Simulation summary

ZrNi3 in Pm-3m (on the lattice of TiNi3) was studied in AM05, where its magnetic moment per atom equals 0.0 μB/atom.
Within PBE+rVV10L, Heusler LiPd2Ge in Fm-3m is found to have an average volume per atom of 14 Å3/atom.
orthorhombic Au4CuIn2Sn in Pmm2, No. 25 (at 16 GPa) was studied in r2SCAN+D3(BJ), where its D(E) averaged from about 0.2 eV below to about 0.2 eV above EF equals 0.292 states/eV per atom.
tetragonal La4NiMn2O10 in I4/mmm, No. 139 was studied in PBE+U, where its magnetic moment per atom equals 0.6 μB/atom.
B2 TaRu was studied in SCAN, where its average volume per atom equals 16 Å3/atom. Experiment gives TaRu (Pm-3m) a volume of 16.19 Å³/atom (diffraction).
MgZn7O8 in C2/m (-1% biaxial strain in the (001) plane) was studied in PBEsol, where its longest Mg bond length in the first coordination shell equals 2.127 Å and its strain perpendicular to the (001) plane equals 1.042 %.
tetragonal Pb2HfTiO6 in I4mm, No. 107 was studied in PBEsol, where its formation energy per atom equals -2.5 eV/atom.
Within PBEsol, orthorhombic MoSnO4 in Cmmm, No. 65 (+3.6% shear strain between [010] and [100]) is found to have a D(E) averaged from about 0.4 eV below to about 0.4 eV above EF of 0.439 states/eV per atom and a highest spin moment of any atom of 1.373 Bohr magnetons.
Within PBE+D3(BJ), ScSbSTe2 in R3m is found to have a formation energy per atom of -0.9 eV/atom.
Within r2SCAN, orthorhombic In2GaTe2Se in Immm, No. 71 (+1.5% uniaxial strain along [010]) is found to have an average volume per atom of 27 Å3/atom.
MnP-type FeP was studied in PBEsol, where its highest spin moment of any atom equals 0.593 Bohr magnetons. As measured, it has an ordered moment of 0.46 μB (MnP-type orthorhombic, helimagnetic, for Fe, neutron diffraction).
orthorhombic Hf3NbSi8 in C222, No. 21 was studied in PET-OMat-S (machine-learned potential) (remark: without LO-TO splitting), where its highest optical phonon frequency at Γ equals 373 1/cm.
orthorhombic TiWO5 in Pmn2_1, No. 31 (-1% biaxial strain in the (001) plane) was studied in PBE, where its a-axis length equals 3.764 Å, its b-axis lattice constant equals 3.900 Å, its lattice parameter c equals 12.76 Å, its mass density equals 5.525 g/cm³, its average distance from each atom to its closest neighbor equals 1.806 Å and its shortest center-to-vertex distance in the W coordination polyhedron equals 1.762 Å.
Within PBE, bcc W (-0.75% biaxial strain in the (110) plane) is found to have a D(E) averaged from about 0.2 eV below to about 0.2 eV above EF of 0.457 states/eV per atom, an average electron speed at the Fermi level of 8.121 10⁵ m/s, a ΔE vs. the undeformed cell of 3.676 meV per atom and a half-trace of the in-plane stress tensor (compression negative) of -4.149 GPa.
Within r2SCAN+D3(BJ), trigonal In2SSe2 in P-3m1, No. 164 is found to have an average volume per atom of 25 Å3/atom.
Na2SrGeS4 in I-42m (-1.5% uniaxial strain along [001]) was studied in MACE-MPA-0 (machine-learned potential), where its ΔE vs. the undeformed cell equals 0.870 meV per atom and its uniaxial normal stress (compression negative) equals -0.769 GPa.
rhombohedral FeMn3O7 in R-3, No. 148 was studied in PBE+U, where its average volume per atom equals 12 Å3/atom.
Within PBE, WMoSe2Te2 in Imm2 (+3% uniaxial strain along [001]) is found to have a reciprocal of the direction-averaged inverse hole effective mass of 1.021 m₀.
Within PET-MAD-S 1.6+D3(BJ) (machine-learned potential), rhombohedral NaLuS2 in R-3m, No. 166 (+1.5% uniaxial strain along [1-100]) is found to have a ΔE vs. the undeformed cell of 1.584 meV per atom and a uniaxial normal stress (compression negative) of 1.606 GPa.
hexagonal W3ZrS4Se4 in P-6m2, No. 187 (-1.2% biaxial strain in the (0001) plane) was studied in PBE+D3(BJ), where its strain perpendicular to the (0001) plane equals 0.542 %.
Cs2SnBr6 in Fm-3m (on the lattice of Cs2SnI6) was studied in r2SCAN (remark: without LO-TO splitting), where its highest optical phonon frequency at Γ equals 200 1/cm.
Within HSE06+D3(BJ), a 2D sheet of InGaSe2 (remark: doubtful) is found to have an E_vac − E_CBM of 3.8 eV.
Within r2SCAN, tetragonal perovskite SrSnO3 (+3% biaxial strain in the (100) plane) is found to have a half-trace of the in-plane stress tensor (compression negative) of 8.267 GPa.
monoclinic WReSe4 in P2_1/m, No. 11 (at 4 GPa) was studied in PBE+D3(BJ), where its D(E) averaged from about 0.4 eV below to about 0.4 eV above EF equals 0.315 states/eV per atom.
Within LDA, ZrTiSe4 in P-4m2 is found to have an average volume per atom of 22 Å3/atom. Experimentally, ZrTiSe4 (P2/m) has a volume of 23.13 Å³/atom (diffraction).
Within PBE, zinc-blende AlP (+1.2% uniaxial strain along [110]) is found to have a calculated band gap of 1.6 eV. Experiment gives unstrained AlP (F-43m) a band gap of 2.5 eV (300 K).
chalcopyrite LiInTe2 was studied in HSEsol, where its calculated band gap equals 2.0 eV. In experiments on it, the band gap is 1.46 eV (chalcopyrite).
hexagonal NbW3Te8 in P-6m2, No. 187 was studied in SCAN, where its calculated band gap equals 0.0 eV.
Within HSE06@PBE, a 2D sheet of SnGeBi4Te8 (+1.5% uniaxial strain in its plane, at right angles to a shortest lattice vector) is found to have a calculated direct band gap of 1.235 eV.
Within PBE+D3, trigonal Sn2SSe3 in P3m1, No. 156 (at 6 GPa) (remark: doubtful: the gap is so narrow that the bands may be crossed or inverted) is found to have a calculated band gap of 0.0 eV.
Y2Sc2AlInN6 in P2/m (-4.5% biaxial strain in the (001) plane) was studied in r2SCAN (remark: doubtful), where its electron effective mass m* equals 0.38 m₀.
Within LAK, trigonal MnGeN2 in P3m1, No. 156 (remark: not the ground state) is found to have a calculated band gap of 0.0 eV. When MnGeN2 (Pna21) is measured, the band gap is 2.5 eV (powder, diffuse reflectance).